VCoSi (F-43m)
functional: GGA-PBE
remark: without LO-TO splitting
top optical phonon: 360 cm⁻¹

TaW2 (Fmmm), (001) plane strained biaxially by +1.5%, remaining dimensions unchanged
functional: SevenNet-0 (machine-learned potential)
remark: without LO-TO splitting
top optical phonon: 159 cm⁻¹

HfS2O6 (Pa-3)
functional: MACE-MPA-0 (machine-learned potential)
remark: without LO-TO splitting
top optical phonon: 944 cm⁻¹

rutile (titania), under an applied pressure of 6 GPa
functional: GGA-PBE
remark: without LO-TO splitting
top optical phonon: 802 cm⁻¹
lab value: TiO2 (rutile, P42/mnm) at ambient pressure: highest zone-centre phonon = 826 cm⁻¹ (Raman)

NbZn2 (Fd-3m)
functional: r2SCAN+SOC
remark: without LO-TO splitting
top optical phonon: 329 cm⁻¹

platinum diarsenide (Pnnm)
functional: GGA-PBE
remark: without LO-TO splitting
top optical phonon: 271 cm⁻¹

TaCu (Cmmm), with the lattice vectors of TaAg
functional: GGA-PBE
remark: without LO-TO splitting
top optical phonon: 110 cm⁻¹

PbSi7 (Amm2)
functional: PET-OMat-S (machine-learned potential)
remark: without LO-TO splitting
top optical phonon: 478 cm⁻¹

CuAg2AuSn2 (P-3m1)
functional: PET-OMat-S (machine-learned potential)
remark: without LO-TO splitting
top optical phonon: 128 cm⁻¹

SnGeBi4Se8 (C2/m)
functional: GFN1-xTB (tight binding)
remark: without LO-TO splitting
top optical phonon: 221 cm⁻¹

Zr3Si3N8 (P-6)
functional: PET-OMat-S (machine-learned potential)
remark: without LO-TO splitting
top optical phonon: 923 cm⁻¹

ScSbSeTe2 (Imm2)
functional: PET-OMat-S (machine-learned potential)
remark: without LO-TO splitting
top optical phonon: 218 cm⁻¹

RuSi2 (Fm-3m)
functional: revPBE
remark: without LO-TO splitting
top optical phonon: 244 cm⁻¹

willemite-II silicon nitride (I-43d), under an applied pressure of 16 GPa
functional: GFN1-xTB (tight binding)
remark: without LO-TO splitting
top optical phonon: 839 cm⁻¹
lab value: Si3N4 (P63/m) at ambient pressure: highest zone-centre phonon = 1047 cm⁻¹ (Raman)

Cs4InVP4 (I222)
functional: GGA-PBE
remark: without LO-TO splitting
top optical phonon: 370 cm⁻¹

δ-TiCu (P4/mmm), +3.6% [100] uniaxial strain, lateral dimensions fixed
functional: PET-OMat-S (machine-learned potential)
remark: without LO-TO splitting
top optical phonon: 193 cm⁻¹